DFT results

## AlZr4N3 in P63/mmc, No. 194
r2SCAN meta-GGA results
formation energy: -1.58 eV per atom

## Cu3SiO4 in I-42m
r2SCAN+U results
formation energy: -1.48 eV per atom

## SiSeS in P21/c, No. 14
r2SCAN+rVV10 results
formation energy: -0.62 eV per atom

## Y13Co2 in C2/m, No. 12
r2SCAN meta-GGA results
formation energy: 0.00 eV per atom

## Nb3Fe8Al in P3m1, No. 156
r2SCAN meta-GGA results
formation energy: -0.07 eV per atom

## Cu2GeTe2Se in Cc, No. 9
r2SCAN meta-GGA results
formation energy: -0.14 eV per atom

## fcc cobalt
r2SCAN meta-GGA results
formation energy: 0.00 eV per atom
experiment: formation enthalpy 0.11 kcal/mol (β, fcc, 298 K, relative to α hexagonal Co)

## RhCu8 in I4/mmm, No. 139
DFT (PBEsol) results
formation energy: 0.02 eV per atom

## Y2RhGa3 in Cm, No. 8
r2SCAN meta-GGA results
formation energy: -0.83 eV per atom

## Mg2HgTe2Se in Cmc21
r2SCAN+rVV10 results
formation energy: -0.81 eV per atom

## ilmenite-type lithium niobate
r2SCAN meta-GGA results
formation energy: -2.77 eV per atom
experiment: LiNbO3 (rhombohedral, R3c): formation enthalpy -1342 kJ/mol (powder, 298 K, oxide melt solution calorimetry with thermochemical cycle)

## K3VO4 in Fmm2, no spin
HSE06 hybrid DFT results
formation energy: -2.18 eV per atom